Calculated properties

With r²SCAN, we obtain for tetragonal Ba<sub>5</sub>GeSi<sub>2</sub> (space group I4/mcm) a number of electrons in occupied 5p states per Ba atom of 6.0, a centroid of the occupied Ba 5p PDOS (E<sub>F</sub> = 0) of -14.24 eV, a number of electrons in occupied 4s states per Ge atom of 1.8, a centroid of the occupied Ge 4s PDOS (E<sub>F</sub> = 0) of -7.28 eV, a number of electrons in occupied 4p states per Ge atom of 4.2 and a centroid of the occupied Ge 4p PDOS (E<sub>F</sub> = 0) of -1.07 eV.
With r²SCAN, we obtain for Mg3Pt4Al7 (space group C2/m) an atomic volume of 16.9 A^3/atom.
Calculations on tetragonal Ba<sub>2</sub>ZnGa<sub>3</sub>Sn<sub>4</sub> (space group P-4m2) with r²SCAN yield an ε′(633 nm) of 5.2 and an ε<sub>2</sub> at 633 nm of 28.
Calculations on RbLiSnSe₂ (space group C2/m) with r2SCAN+rVV10 yield an effective electron mass in the b direction of 0.18 mₑ, an electron mass 3° off the a-axis of 0.60 mₑ and an electron effective mass at 3° from the normal to the ab plane of 2.1 mₑ.
With r2SCAN+rVV10, we obtain for acetic acid (C<sub>2</sub>H<sub>4</sub>O<sub>2</sub>) (space group Pna2<sub>1</sub>) a G-modulus of 5.8 GPa, an elastic modulus (E) of 15.1 GPa, a Poisson's ratio σ of 0.30, a density ρ of 1.43 g cm⁻³, an incompressibility K of 12.2 GPa and a universal anisotropy factor A<sub>U</sub> of 0.72.
With r²SCAN, we obtain for tetragonal Sr<sub>2</sub>RhPd<sub>4</sub>Sb<sub>3</sub> (space group P-4m2) a colour parameter L* of 77, an a* (CIELAB colour) of 0.00, a b* of 21 and a C* value in CIELAB color space of 21.
Calculations on GeS2 (space group Ibam) with r2SCAN+rVV10 yield an average volume of germanium atoms by Bader partitioning of 12.8 Å3 and an average volume of sulfur atoms by Bader partitioning of 32.2 Å3.
With r²SCAN, we obtain for tetragonal SrAuZn<sub>2</sub>Ge (space group I4mm) an average volume of strontium atoms by Bader partitioning of 18.7 Å3, an average volume of gold atoms by Bader partitioning of 27.7 Å3, an average volume of zinc atoms by Bader partitioning of 16.1 Å3 and an average volume of germanium atoms by Bader partitioning of 23.8 Å3.
With r²SCAN, we obtain for monoclinic Pd<sub>3</sub>Pt<sub>2</sub>Cu<sub>4</sub> (space group C2/m) an unscreened free-carrier plasma energy ħω_p of 4.80 eV, a lowest principal unscreened plasma frequency of 4.26 eV, a plasmonic figure of merit −ε′/ε″ at 633 nm of 0.58, a percentage of solar radiation absorbed by an opaque slab of 31 %, a visible light transmission (VLT) through a 10 nm film of 23 % and a width of the energy range where the principal components of Re ε differ in sign of 0.00 eV.
With r²SCAN, we obtain for tetragonal TiV<sub>3</sub>Fe<sub>4</sub> (space group P4/mmm) an ε<sub>2</sub>^inter(3 eV) of 22 and an ε<sub>2</sub>^inter(5 eV) of 9.4.
Calculations on rhombohedral NaCdBr<sub>3</sub> (space group R-3) with r2SCAN+rVV10 yield a conduction-band density-of-states effective mass of 0.33 mₑ, an effective DOS N<sub>c</sub> (T = 300 K) of 4.8e+18 cm⁻³, a gap to the next-higher conduction band of 1.21 eV, an effective mass of a hole (m*<sub>h</sub>) of 2.4 mₑ, a hole density-of-states effective mass of 9.6 mₑ and an effective density of states in the valence band at room temperature of 7.4e+20 cm⁻³.
In the lab, BaCu2SnSe4 (orthorhombic, Ama2) shows a band gap of 1.72 eV. With HSE06, we obtain for orthorhombic BaCu<sub>2</sub>SnSe<sub>4</sub> (space group I222) a calculated E<sub>gap</sub> of 1.33 eV.
In experiments on Ni3TeO6 (R3), the formation enthalpy is -1265 kJ/mol (powder, 298 K, transpiration vapour pressure). Calculations on monoclinic Ni<sub>3</sub>TeO<sub>6</sub> (space group P2<sub>1</sub>/c) with r2SCAN+U yield an E above hull of 66 meV per atom, a density ρ of 6.42 g cm⁻³ and a formation energy E<sub>f</sub> calculated with spin–orbit coupling (SOC) of -1.190 eV/atom.
Calculations on monoclinic CsReCl<sub>6</sub> (space group C2/c) with r2SCAN+rVV10 yield a calculated total gap width in the non-metallic spin channel of 2.23 eV.
Calculations on rhombohedral La<sub>5</sub>BiSb<sub>4</sub> (space group R-3m) with r2SCAN+rVV10 yield an atomic volume of 35.1 A^3/atom.
Calculations on Ta3Nb (space group Fm-3m) with r²SCAN yield an average Ta Bader charge of -0.07 e and an average Nb Bader charge of 0.22 e.
With r²SCAN, we obtain for hexagonal SrCaGa<sub>2</sub>Sn<sub>2</sub> (space group P6<sub>3</sub>/mmc) a resistivity–mean free path product along the worst axis of 120 ×10⁻¹⁶ Ω m².
Calculations on PrCdGa (space group P-62m) with r²SCAN yield a percentage of solar radiation absorbed by an opaque slab of 42 %, a visible light transmission (VLT) through a 10 nm film of 15 %, a width of the energy range where the principal components of Re ε differ in sign of 0.00 eV and an average interband ε₂ between 800 and 2500 nm of 36.
With r²SCAN, we obtain for Ca5LaN4 (space group C2/m) (remark: metallic, and in good metals electrons carry most of the heat) a B/G of 1.66, a longitudinal speed of sound of 5.81 km/s, a transverse elastic wave velocity v<sub>t</sub> of 3.36 km/s, a v<sub>m</sub> of 3.73 km/s, a Θ<sub>D</sub> of 405 K and a minimum lattice thermal conductivity of 0.93 W m-1 K-1.
With r2SCAN+U, we obtain for monoclinic Sr<sub>3</sub>Fe<sub>2</sub>TcO<sub>9</sub> (space group C2/m) a N_4d(E<sub>F</sub>) of Sr in states/(eV·Sr atom) of 0.032, a N_3d(E<sub>F</sub>) of Fe in states/(eV·Fe atom) of 0.068, a N_4d(E<sub>F</sub>) of Tc in states/(eV·Tc atom) of 1.50 and a N_2p(E<sub>F</sub>) of O in states/(eV·O atom) of 0.14.
Calculations on rhombohedral CmAuAl<sub>4</sub>Ge<sub>2</sub> (space group R-3m) with r²SCAN yield a closest Au–Al contact distance of 2.56 Å, a closest Al–Ge contact distance of 2.58 Å and a minimum Cm–Ge interatomic distance of 3.01 Å.
Calculations on tetragonal NbAuBi (space group I4/mmm) with r²SCAN yield a density of electronic states at ε<sub>F</sub> of 0.50 per eV per atom.
With r²SCAN, we obtain for hexagonal Zr<sub>2</sub>PTe (space group P6<sub>3</sub>/mmc) a calculated E<sub>g</sub> (with SOC) of 0.00 eV.
With r²SCAN, we obtain for Sr3CaIr8 (space group R3m) a formation enthalpy of -0.37 eV/atom.